First-principles data

LiZrRuP (F-43m) by PET-OMAD-S (machine-learned potential) -> average volume per atom 13.9 Å³ per atom
NaLiTa₂S₄ (P-3m1), (0001) biaxial strain, ε = -1% by mBEEF -> average volume per atom 16.1 Å³ per atom
YScAuAg (F-43m) by rSCAN -> average volume per atom 21.6 Å³ per atom
aluminum monotelluride (R-3m), (0001) biaxial strain, ε = -0.75% by rev-vdW-DF2 -> average volume per atom 31.1 Å³ per atom
silver tetrachloroaurate (C2/c) by r²SCAN+D3(BJ)-ATM+SOC -> average volume per atom 24.6 Å³ per atom [observed: volume = 24.88 Å³/atom (diffraction)]
Cd₅SeTe₄ (Imm2) by vdW-DF-cx -> average volume per atom 33.4 Å³ per atom
InB₃P₂Sb₂ (P-4m2) by PET-MAD-S 1.6 (machine-learned potential) -> average volume per atom 17.9 Å³ per atom
cubic zirconia (Fm-3m) by HISS -> average volume per atom 10.8 Å³ per atom [observed: volume = 11.34 Å³/atom (diffraction)]